DFT results

Be7 Cd16 Mo1 O24 (#6); r²SCAN; volume: 12.6 Å³ per atom
B6 Mn5 (#65); PBEsol; volume: 7.8 Å³ per atom
As1 Cl4 Rb1 (#14); r2SCAN+rVV10; volume: 30.6 Å³ per atom
Co1 Ta1 Te2 (#14); optB88-vdW; volume: 23.1 Å³ per atom [lab value: volume 22.21 Å³/atom (298 K, diffraction)]
Mn3Ge2 (R-3m); r²SCAN; volume: 15.1 Å³ per atom
orthorhombic LaGaO3 (#62); r2SCAN0; volume: 11.6 Å³ per atom [lab value: volume 11.78 Å³/atom (diffraction)]
B1 C2 Sc2 (#139); PBEsol; volume: 11.5 Å³ per atom
Pd1 Te1 (#166); r2SCAN+rVV10; volume: 22.6 Å³ per atom [lab value: Pd1 Te1 (P63/mmc): volume 21.17 Å³/atom (diffraction)]
MnCo7 (Fm-3m); r²SCAN; volume: 11.2 Å³ per atom
Mg3 S1 Se2 (#164); r²SCAN; volume: 19.5 Å³ per atom
O40 S7 Se1 Sn8 (#5); r2SCANh; volume: 13.2 Å³ per atom
Ni7 Pt1 Si8 (#2); r2SCAN+rVV10; volume: 12.2 Å³ per atom
Ge3 Ni1 Zr5 (#193); r²SCAN; volume: 18.6 Å³ per atom
BaSr26O27 (Fm-3m); r2SCAN0; volume: 17.1 Å³ per atom
O16 Pt1 Zr7 (#1); r²SCAN; volume: 11.8 Å³ per atom
Ge1 Na2 O6 Te1 (#146); r²SCAN; volume: 12.0 Å³ per atom [lab value: Ge1 Na2 O6 Te1 (P-31c): volume 11.96 Å³/atom (diffraction)]
Cr1 V2 W1 (#71); r²SCAN; volume: 13.4 Å³ per atom
Cs2 Mg3 P4 Sn1 (#72); r2SCAN+rVV10; volume: 27.7 Å³ per atom
C4 Nb4 Ti1 (#5); r²SCAN; volume: 12.2 Å³ per atom
Al1 Co1 Mn1 (#107); r²SCAN; volume: 12.9 Å³ per atom
C1 N1 Ti2 (#123); PBEsol; volume: 9.6 Å³ per atom
Bi3 Hf4 Te1 (#59); r2SCAN+rVV10; volume: 25.7 Å³ per atom
ordered SrHf0.75Ti0.25O3 (#2); r²SCAN; volume: 13.2 Å³ per atom
Bi3 Se6 Tb1 (#11); r2SCAN+rVV10; volume: 28.3 Å³ per atom